Simulation summary

When the (001) surface of Rb4In2O3 (C2/m) is calculated with HSE06, with the vacuum from r²SCAN+rVV10, the IP (HSE06) is 2.60 eV and the depth of the HSE06 conduction band minimum below the vacuum level is 1.48 eV.

We ran r²SCAN+rVV10 on rhombohedral Pb2I3Br (R3m) and found that its magnetic moment per atom is 0.00 μB per atom.

When Cs2TlAgCl6 (Fm-3m) is calculated with r²SCAN+rVV10, the ΔE_f is -1.55 eV atom⁻¹.

When the Pt/Ir(111) surface (T = 170 °C, p = 1000 Pa) is calculated with PBE, the lowest ΔE for place exchange with the second layer is 0.48 eV, the ΔE‡(O + H) is 0.85 eV, the energy barrier for the OH + H reaction is 0.25 eV and the log10 t_clean (t_clean in seconds) is -2.99.

We ran optB86b-vdW on orthorhombic TlBiF8 (Cmmm) and found that its density ρ is 6.06 g/cc and its energy above the lowest-energy combination of other phases is 11 meV/atom.

When LaY2Pt (Pnma) is calculated with r2SCAN, the V/N is 29.7 A^3/atom.

We ran r²SCAN+rVV10 on trigonal Li2MgS2 (P-3m1) and found that its calculated band gap is 3.90 eV.

Measurements on ZrS2 (P-3m1) find a band gap of 1.7 eV (1T). We ran HSE06 on 1T-ZrS2 (P-3m1) and found that its calculated band gap is 1.56 eV.